First-principles data

With GFN1-xTB (tight binding), we obtain for β-tin in No. 141 (-3% uniaxial strain along [110]) an average volume per atom of 22.1 Å³/atom. In the lab, unstrained Sn (I41/amd) shows a volume of 27.06 Å³/atom (298 K, diffraction).
Calculations on Au2CdSnS3Te in Cm with PBEsol yield an average volume per atom of 25.2 Å³/atom.
Calculations on Ba3SrNb2O9 in P-3m1 with AM05 yield an average volume per atom of 15.9 Å³/atom. When Ba3SrNb2O9 (P63/mmc) is measured, the volume is 16.33 Å³/atom (diffraction).
With PBEsol, we obtain for CaNi2P2 in No. 139 an average volume per atom of 13.8 Å³/atom.
Calculations on BaZrSe2 in No. 194 with SevenNet-l3i5 (machine-learned potential) yield an average volume per atom of 26.7 Å³/atom.
With SevenNet-l3i5+D3(BJ) (machine-learned potential), we obtain for YScIn2N4 in No. 99 (+1% biaxial strain in the (001) plane) an average volume per atom of 13.1 Å³/atom.
Calculations on N in P63/mmc with HSE06+D3 (remark: doubtful: two programs disagree under rVV10) yield an average volume per atom of 21.7 Å³/atom.
With BEEF-vdW, we obtain for SrBe2P2 in No. 164 an average volume per atom of 17.5 Å³/atom.
Calculations on Pt2CoAl3 in No. 123 with optB88-vdW yield an average volume per atom of 13.9 Å³/atom.
With HSE06+D3(BJ), we obtain for phosphorus mononitride (PN) in No. 12 an average volume per atom of 19.4 Å³/atom.
Calculations on rubidium arsenide (Rb3As) in No. 225 with r²SCAN yield an average volume per atom of 37.6 Å³/atom.
Calculations on ordered Zr0.5Ti0.5O2 in No. 5 with PBEsol yield an average volume per atom of 12.8 Å³/atom.
With HSE12, we obtain for Y4InAl in P-6m2 an average volume per atom of 27.7 Å³/atom.
With SCAN, we obtain for SrAg2Se2 in No. 164 an average volume per atom of 24.7 Å³/atom.
Calculations on Al4NP3 in Amm2 (at 12 GPa) with WC yield an average volume per atom of 15.9 Å³/atom.
Calculations on Cs5RbAu4I2 in C2/m with r²SCAN+D3(BJ)-ATM+SOC yield an average volume per atom of 49.1 Å³/atom.
With PET-OMat-S (machine-learned potential), we obtain for NaMoTl2F6 in No. 225 an average volume per atom of 17.1 Å³/atom. Measurements on it find a volume of 16.17 Å³/atom (diffraction).
With HSE06, we obtain for Rb2CuBi in No. 63 an average volume per atom of 38.8 Å³/atom.
Calculations on CaMg5As4 in P-3m1 with PBEsol yield an average volume per atom of 21.9 Å³/atom.
With r²SCAN+D3(BJ), we obtain for NaMgSb in No. 216 an average volume per atom of 27.2 Å³/atom. In the lab, NaMgSb (P4/nmm) shows a volume of 27.57 Å³/atom (diffraction).
Calculations on Zr2VCN in C2 with HSE12s yield an average volume per atom of 13.0 Å³/atom.
Calculations on HgZn4Se2Te3 in No. 160 with PBEsol yield an average volume per atom of 26.9 Å³/atom.
Calculations on Hf3MoN4 in No. 139 with PBEsol yield an average volume per atom of 11.0 Å³/atom.
Calculations on Ca4BiSe2I in No. 139 with PBEsol yield an average volume per atom of 29.2 Å³/atom.